Simulation summary

[r2SCAN+rVV10] PtIr3Ge2 (P-6m2, #187): density of states N(E) averaged over approximately EF ± 0.2 eV = 0.382 states/eV per atom
[MACE-MPA-0 (machine-learned potential)] LaMoO4 (C2/c, #15): wavenumber of the lowest-lying optical phonon at the Brillouin zone centre (negative if imaginary) = 73.96 1/cm
[PET-OMAD-S (machine-learned potential)] In3Ga2PAs4 (Cm): Hill shear modulus = 29.44 GPa, modulus of elasticity (Hill average) = 75.68 GPa, Voigt-Reuss-Hill Poisson ratio ν_VRH = 0.285, Vickers hardness HV from an empirical formula = 4.446 GPa, longitudinal sound velocity vl (polycrystalline) = 4.285 km s⁻¹, polycrystalline transverse sound velocity = 2.350 km s⁻¹
[PBEsol] Sc2Pd2Pb (P4/mbm, #127), -1.5% biaxial strain in the (110) plane: strain-induced change in total energy = 4.202 meV atom⁻¹, mean in-plane stress σ∥ (positive = tensile) = -2.496 GPa
[r²SCAN] Li2Ga3AlIn2 (Immm, #71): density of states N(E) averaged over approximately EF ± 0.2 eV = 0.349 states/eV per atom
[SevenNet-0 (machine-learned potential)] Hg3S2Te (P63mc, #186) (remark: without LO-TO splitting): maximum zone-center phonon frequency (no LO-TO splitting) = 248 1/cm
[MACE-MPA-0 (machine-learned potential)] CoAuSn (I4/mmm, #139): elastic stiffness constant C44 = 13.39 GPa, Voigt-Reuss-Hill Poisson ratio ν_VRH = 0.394, longitudinal sound velocity vl (polycrystalline) = 3.188 km s⁻¹, polycrystalline transverse sound velocity = 1.335 km s⁻¹, ΘD (elastic) = 172.9 K
[HSE06] Rh2Cu3 (R-3m, #166): calculated energy gap = 0.00 eV
[AM05] MgTi3Fe4 (R-3m, #166) (remark: doubtful: it includes the strain energy of another functional's geometry): formation energy per atom = -0.12 eV per atom
[PBEsol] Fe7Pt (Cmmm, #65), -2% biaxial strain in the (010) plane: longest Fe bond length in the first coordination shell = 3.005 Å, strain along the (010) plane normal = 1.373 %
[rev-vdW-DF2] gray As (R-3m, #166), +2.4% biaxial strain in the (0001) plane, other dimensions held (remark: without LO-TO splitting): maximum zone-center phonon frequency (no LO-TO splitting) = 228 1/cm [observed: unstrained As (R-3m): highest zone-centre phonon 255.7 cm⁻¹ (single crystal, Raman scattering at room temperature)]
[M05-2X] C10H6Se2 (P-1, #2): calculated minimum direct energy gap = 5.544 eV
[HSE06] Cr6AgSe8 (R-3, #148), on the lattice of Mo6AgSe8: calculated energy gap = 0.00 eV
[r²SCAN] Y2Mn2Ga2C (C2/m, #12): a-axis length = 11.27 Å, lattice parameter b = 3.836 Å, lattice parameter c = 7.197 Å, ρ_calc = 5.817 g cm⁻³, average nearest-neighbour interatomic distance = 2.283 Å, cell angle beta (conventional cell) = 126.3 degrees
[LDA (VWN)] ScGa (Pnma, #62): calculated energy gap = 0.00 eV
[HSE12] CsNaInBi (R3m): calculated energy gap = 0.82 eV
[PBEsol] CrOsCo4Al2 (R-3m, #166): magnetic moment per atom = 0.95 Bohr magnetons per atom
[r²SCAN] SnGeSe2 (P4/mmm): incompressibility = 57 GPa
[r2SCAN+rVV10] HfZrSnTe6 (P3m1, #156): formation energy per atom = -0.72 eV per atom
[PBEsol] ErTi2Ga4 (I4/mmm), +1.5% biaxial strain in the (001) plane: a-axis length = 6.797 Å, ρ_calc = 7.382 g cm⁻³, average nearest-neighbour interatomic distance = 2.711 Å [observed: unstrained ErTi2Ga4 (YbMo2Al4 type, I4/mmm): density 7.32 g/cm³ (X-ray density, powder diffraction); unstrained ErTi2Ga4 (I4/mmm): a = 6.706, c = 5.47 Å (diffraction)]
[r²SCAN] Mg2CuAlTe4 (I-42m, #121): elastic stiffness constant C13 = 37.45 GPa, elastic stiffness constant C33 = 63.80 GPa, elastic stiffness constant C44 = 23.29 GPa, Voigt-Reuss-Hill Poisson ratio ν_VRH = 0.323, longitudinal sound velocity vl (polycrystalline) = 3.957 km s⁻¹, polycrystalline transverse sound velocity = 2.025 km s⁻¹
[HSE06] Ti3Te4 (R-3, #148), -2% biaxial strain in the (0001) plane: atomic volume = 27.6 Å³/atom
[HSE06] AgZnNbO4 (I-4, #82), -1.5% biaxial strain in the (001) plane: strain along the (001) plane normal = 2.030 %
[PBEsol] C15 ZrCr2 (Fd-3m), +3% biaxial strain in the (111) plane: density of states N(E) averaged over approximately EF ± 0.2 eV = 0.692 states/eV per atom, strain-induced change in total energy = 18.43 meV atom⁻¹, mean in-plane stress σ∥ (positive = tensile) = 6.780 GPa